First-principles data

Within r2SCAN meta-GGA, Hf3Rh6Zn2Ga (Immm) (at 15 GPa) is found to have a density of states within about 0.4 eV of the Fermi level of 0.394 states/eV per atom.
Experimentally, VMoO5 (P4/n) has an ordered moment of 0.41 μB (for V, 2 K, neutron powder diffraction). Within DFT (PBEsol), VMoO5 (P4/n) is found to have a density of states within about 0.4 eV of the Fermi level of 0.132 states/eV per atom, a spin polarisation near the Fermi level of 43.88 % and a largest spin moment on one atom of 0.933 μB.
Co8AgPd (C2/m) was studied in r2SCAN meta-GGA, where its density of states within about 0.4 eV of the Fermi level equals 0.824 states/eV per atom, its spin polarisation near the Fermi level equals -69.26 %, its highest zone-centre vibration of the computed cell equals 262.9 cm⁻¹ and its largest spin moment on one atom equals 2.048 μB.
Ti3VW2Rh3Ga3 (Imm2) was studied in r2SCAN meta-GGA (remark: not the ground state), where its density of states within about 0.4 eV of the Fermi level equals 0.610 states/eV per atom, its spin polarisation near the Fermi level equals -56.20 %, its highest zone-centre vibration of the computed cell equals 273.5 cm⁻¹, its largest spin moment on one atom equals 2.605 μB and its energy of mixing from TiVRhGa and TiWRhGa in the F-43m structure equals -12.36 meV/atom.
Within r2SCAN meta-GGA, Sc2Mn2RuSn (C2/m) is found to have a density of states within about 0.4 eV of the Fermi level of 0.636 states/eV per atom, a spin polarisation near the Fermi level of -27.12 %, a highest zone-centre vibration of the computed cell of 261.6 cm⁻¹, a largest spin moment on one atom of 3.838 μB and an energy of mixing from Sc2Ru3Sn and Sc2Mn3Sn in the P-3m1 structure of -20.18 meV/atom.
Rh2PtCu3 (Pm) was studied in optB88-vdW, where its density of states within about 0.4 eV of the Fermi level equals 1.105 states/eV per atom.
Within DFT (PBEsol), FeTe5 (C2/m) is found to have a density of states within about 0.4 eV of the Fermi level of 0.767 states/eV per atom, a spin polarisation near the Fermi level of -13.47 %, a highest zone-centre vibration of the computed cell of 235.4 cm⁻¹ and a largest spin moment on one atom of 2.258 μB.
Within DFT (PBEsol), GdPd2In (Immm) is found to have a density of states within about 0.4 eV of the Fermi level of 0.602 states/eV per atom, a spin polarisation near the Fermi level of -4.12 % and a largest spin moment on one atom of 7.008 μB.
Within SOGGA, SnS2 (stannic sulfide) (I4/mcm) is found to have a density of states within about 0.4 eV of the Fermi level of 0.077 states/eV per atom.
Within r2SCAN meta-GGA, Mg2HfZr7Zn2 (I4mm) (+3% uniaxial strain along [001]) is found to have a density of states within about 0.4 eV of the Fermi level of 0.826 states/eV per atom, an energy relative to the unstrained cell of 2.086 meV/atom and a uniaxial stress, positive in tension of 0.939 GPa.
Within r²SCAN+D4, MgZnSi (F-43m) is found to have a density of states within about 0.4 eV of the Fermi level of 0.079 states/eV per atom.
Ti8Fe2ZnCd (I4/mmm) was studied in HSE06 hybrid DFT, where its density of states within about 0.4 eV of the Fermi level equals 0.484 states/eV per atom.
La2Co4B2SiGe (Amm2) was studied in HSE06 hybrid DFT, where its density of states within about 0.4 eV of the Fermi level equals 0.357 states/eV per atom and its energy of mixing from LaCo2BGe and LaCo2BSi in the I4mm structure equals 1.414 meV/atom.
Ti3AlN (P4/mbm) was studied in DFT-LDA, where its density of states within about 0.4 eV of the Fermi level equals 0.868 states/eV per atom.
Within HSEsol+SOC, Pt9CdIn2 (P-3m1) is found to have a density of states within about 0.4 eV of the Fermi level of 0.574 states/eV per atom and an energy of mixing from Pt3In and Pt3Cd in the Pm-3m structure of 2.973 meV/atom.
Within r2SCAN meta-GGA, Hf10PbSi (C2/m) is found to have a density of states within about 0.4 eV of the Fermi level of 0.855 states/eV per atom.
Within r²SCAN+SOC, Al3GaN2As2 (Cmm2) is found to have a density of states within about 0.4 eV of the Fermi level of 0.140 states/eV per atom.
Within r2SCAN meta-GGA, Mg2LaSc3Zr2O2 (Fmmm) is found to have a density of states within about 0.4 eV of the Fermi level of 0.585 states/eV per atom and a highest zone-centre vibration of the computed cell of 452.2 cm⁻¹.
ZrMoS4 (Pmmn) (+3.6% uniaxial strain along [100], other dimensions held) was studied in rVV10, where its density of states within about 0.4 eV of the Fermi level equals 0.631 states/eV per atom, its energy relative to the unstrained cell equals 12.25 meV/atom and its uniaxial stress, positive in tension equals 4.914 GPa.
Ta2FeZn3 (R-3m) was studied in vdW-DF-cx (remark: not the ground state), where its density of states within about 0.4 eV of the Fermi level equals 0.885 states/eV per atom and its largest spin moment on one atom equals 1.345 μB.
LaSn3P4 (Pm-3m) was studied in HLE17 (remark: doubtful), where its density of states within about 0.4 eV of the Fermi level equals 0.370 states/eV per atom.
Within DFT (PBEsol), Ba3CaMg2 (P4/mmm) is found to have a density of states within about 0.4 eV of the Fermi level of 1.159 states/eV per atom.
Sc4TiVNi6 (C2/m) (at 5 GPa) was studied in optB86b-vdW, where its density of states within about 0.4 eV of the Fermi level equals 0.869 states/eV per atom.
Y2HfN3 (C2/m) was studied in SCAN+rVV10, where its density of states within about 0.4 eV of the Fermi level equals 0.174 states/eV per atom.
YZrB4 (P6/mmm) (1 + 1 superlattice) was studied in LDA+SOC, where its density of states within about 0.4 eV of the Fermi level equals 0.245 states/eV per atom.
TaMnCoGa (F-43m) was studied in DFT-LDA, where its density of states within about 0.4 eV of the Fermi level equals 0.544 states/eV per atom.
Within r2SCAN meta-GGA, Ba4CaSc3Sb4 (I-42m) (remark: doubtful: the average over energy may be far from the value at the Fermi level itself, and can even change the other way) is found to have a density of states within about 0.4 eV of the Fermi level of 1.033 states/eV per atom.
Within TASK, Cs2PbClI5 (I4mm) is found to have a density of states within about 0.4 eV of the Fermi level of 0.493 states/eV per atom.
Within LDA+SOC, HfCo2Au (P4/mmm) is found to have a density of states within about 0.4 eV of the Fermi level of 0.863 states/eV per atom, a largest spin moment on one atom of 0.495 μB and a largest orbital moment on one atom, in size of 0.029 μB.
Zr6CN5 (P4/mmm) was studied in r²SCAN+rVV10, where its density of states within about 0.4 eV of the Fermi level equals 0.287 states/eV per atom.
Hf2Pd3Pt3 (Fmmm) was studied in DFT (PBEsol), where its density of states within about 0.4 eV of the Fermi level equals 0.269 states/eV per atom, its shear modulus (Hill average) equals 112.5 GPa, its Young's modulus (Hill average) equals 290.5 GPa, its highest zone-centre vibration of the computed cell equals 217.1 cm⁻¹, its energy of mixing from HfPd3 and HfPt3 in the Pm-3m structure equals -23.64 meV/atom and its Poisson's ratio (Hill average) equals 0.291.
Nb3MoS8 (R3m) (-3% biaxial strain in the (0001) plane) was studied in HSE06+D3(BJ), where its density of states within about 0.4 eV of the Fermi level equals 0.430 states/eV per atom, its energy relative to the unstrained cell equals 30.30 meV/atom and its mean in-plane stress, positive in tension equals -9.651 GPa.